First-principles data

La8RuRh2Ir (P2/m, No. 10) was studied in r2SCAN meta-GGA, where its distance between the nearest lanthanum and ruthenium atoms equals 2.83 Å, its distance between the nearest lanthanum and rhodium atoms equals 2.86 Å and its distance between the nearest lanthanum and iridium atoms equals 2.87 Å.

Sn5SbSe7 (Cmcm) was studied in r2SCAN+rVV10, where its Sb-site Vzz equals -7.84 ×10²¹ V/m², its EFG asymmetry parameter η at the Sb site equals 0.01, its magnitude of e²qQ/h at the Sb site equals 103 MHz and its highest Sb NQR frequency equals 30.9 MHz.

Within r2SCAN+rVV10, AsP (P2_1/m, No. 11) is found to have a calculated bandgap energy of 0.0 eV. Experimentally, P0.5As0.5 (alloy, Cmce) has a band gap of 0.26 eV (absorption edge from polarised infrared reflection).

RaAg6F12 (R-3m, No. 166) was studied in r2SCAN meta-GGA, where its average Bader charge of Ag equals 1.08 e, its average Bader charge of Ra equals 1.76 e and its average Bader charge of F equals -0.69 e.

Within r2SCAN meta-GGA, MgIr2 (C2/m, No. 12) is found to have a formation energy from the elements of -0.2 eV/atom.

Within r2SCAN meta-GGA, Hf2VPt9 (P4/mmm, No. 123) is found to have a DOS at EF of 0.36 per eV per atom.

Within r2SCAN meta-GGA, Pt2SnSb3 (Pm, No. 6) is found to have a per-atom electron population of the occupied Sb(5s) states of 1.7, a centre of gravity of the occupied Sb 5s states with respect to the Fermi energy of -9.51 eV, a per-atom electron population of the occupied Sb(5p) states of 3.3 and a centre of gravity of the occupied Sb 5p states with respect to the Fermi energy of -3.37 eV.

Within r2SCAN meta-GGA, ScNiCuGa (F-43m, No. 216) is found to have a plasma frequency of 4.83 eV, an rms Fermi velocity ⟨v_F²⟩^(1/2) of 4.79 ×10⁵ m/s and an interconnect figure of merit ρλ of 10.6 ×10⁻¹⁶ Ω m².

IrCu2Zn (I-4m2, No. 119) was studied in r2SCAN meta-GGA, where its formation energy from the elements equals -0.1 eV/atom.

C10H17ON (P1) was studied in r2SCAN+rVV10, where its cell volume per atom equals 8 Å³/atom. Measurements on it find a volume of 8.70 Å³/atom (298 K, diffraction).

Within r2SCAN meta-GGA, RbPaTiO5 (C2/c, No. 15) is found to have a hole effective mass at 6 degrees from the crystallographic c direction of 1.2 m_e, a hole effective mass along b of 3.1 m_e and a hole mass 6° off the bc-plane normal of 13 m_e.

Within HSE06 hybrid DFT, MgZr2O5 (Cmcm) is found to have a calculated bandgap energy of 6.0 eV.